{"formula": "PbFe₂Ba₃O₉", "sg": "P-3m1, no. 164", "xc": "r2SCAN+rVV10", "remark": "not the ground state", "calculated E_gap [eV]": 0.00}
{"formula": "barium orthovanadate", "sg": "R-3m, no. 166", "case": "+0.75% uniaxial strain along [1-100]", "experiment": "unstrained Ba3V2O8 (R-3m): band gap = 3.8 eV (powder, diffuse reflectance)", "xc": "DFT-HSE06", "calculated E_gap [eV]": 5.37}
{"formula": "Rb4I3BrF4", "sg": "Amm2", "case": "+1.5% uniaxial strain along [001], other dimensions held", "xc": "CAM-B3LYP", "calculated E_gap [eV]": 5.53}
{"formula": "Ti₄C₂AsP", "sg": "P-6m2, no. 187", "xc": "WC", "calculated E_gap [eV]": 0.00}
{"formula": "BaCoO2", "sg": "Cmcm", "xc": "DFT-HSE06", "calculated E_gap [eV]": 2.28}
{"formula": "CdKSbBr₃Cl₃", "sg": "P1, no. 1", "xc": "DFT-HSE06", "calculated E_gap [eV]": 3.90}
{"formula": "CsH₂I", "sg": "Pmmn, no. 59", "xc": "DFT-PBEsol", "calculated E_gap [eV]": 4.27}
{"formula": "ZrMo2SiC4", "sg": "P3m1", "xc": "DFT-HSE06", "calculated E_gap [eV]": 0.00}
{"formula": "β-tellurium(VI) oxide", "experiment": "band gap = 3.25 eV (VF3-type rhombohedral (phase I, beta-TeO3), powder)", "xc": "AM05", "calculated E_gap [eV]": 1.42}
{"formula": "SiGeO₄", "sg": "P1, no. 1", "xc": "DD-PBE0", "calculated E_gap [eV]": 8.59}
{"formula": "Ni₂NbSi₃", "sg": "P-4m2, no. 115", "case": "on the lattice of VNi2Si3", "xc": "DFT-HSE06", "calculated E_gap [eV]": 0.00}
{"formula": "GeSiCSn", "sg": "P3m1, no. 156", "case": "at 15 GPa", "xc": "DFT-PBEsol", "calculated E_gap [eV]": 0.00}